Computed values

crystal  symmetry  functional  remark  average volume per atom [Å³ per atom]  experiment
RbMnSe2  I-4m2  r2SCAN meta-GGA  -  28  -
Zn$_5$In$_2$TeSe$_7$  Cm, #8  PET-OMAD-S+D3(BJ) (machine-learned potential)  -  24  -
CaZnTeO$_5$  C2/c, #15  DFT (PBEsol)  -  13  -
cadmium(II) sulfide (CdS)  R3m, #160  DFT (PBEsol)  -  25  CdS (F-43m): volume 24.81 Å³/atom (diffraction)
Mg$_2$In$_7$  P$\bar{3}$1m, #162  DFT (PBEsol)  -  25  -
NbPd$_7$  I4/mmm, #139  PET-MAD-S 1.6 (machine-learned potential)  -  15  -
lutetium disilicate (Lu$_2$Si$_2$O$_7$)  P4$_3$2$_1$2, #96  DFT (PBEsol)  -  12  volume 11.70 Å³/atom (293 K, diffraction)
HfTiNi2SiGe  Cm  HSE06 hybrid DFT  -  15  -
nordenskiöldine (CaB$_2$SnO$_6$)  -  HSE06 hybrid DFT  -  11  volume 10.96 Å³/atom (diffraction)
Ti3Ir  Fm-3m  PET-OMAD-S (machine-learned potential)  -  15  Ti3Ir (Pm-3n): volume 15.71 Å³/atom (diffraction)
Pb$_2$SnSTe$_2$  Cm, #8  HSE06 hybrid DFT  -  32  -
La$_3$Ag$_2$Zn  P4/mmm, #123  DFT (PBEsol)  -  26  -
palladium diarsenide (PdAs$_2$)  Pa$\bar{3}$, #205  PET-MAD-S 1.6 (machine-learned potential)  -  18  volume 17.87 Å³/atom (diffraction)
LiZrCu$_4$  F$\bar{4}$3m, #216  r2SCAN meta-GGA  -  14  -
cubic calcium metagermanate perovskite  -  HISS  -  10  CaGeO3 (Pnma): volume 10.32 Å³/atom (diffraction)
La6As2SbBiP2  C2/m  MACE-MPA-0 (machine-learned potential)  -  31  -
RuPt5  Amm2  r2SCAN meta-GGA  -  15  -
LaYCu$_2$Hf$_4$N$_8$  Amm2, #38  r2SCAN+SOC  -  12  -
LiLa$_2$O$_3$H  Immm, #71  DFT (PBEsol)  -  12  -
Y$_2$S$_2$Te  Immm, #71  HSE06 hybrid DFT  -  30  -
CoNi$_4$Al$_3$  Cmmm, #65  EAM (force field)  doubtful: it relaxed to a cell whose proportions differ from the given one's by over 8%  12  -
HfAu$_5$  Cmmm, #65  DFT (PBEsol)  -  18  -
Fe$_3$Ni$_2$Pd$_3$  Cmmm, #65  EAM (force field)  -  13  -
TiAlCu$_6$  Pmm2, #25  PET-MAD-S 1.6 (machine-learned potential)  -  12  -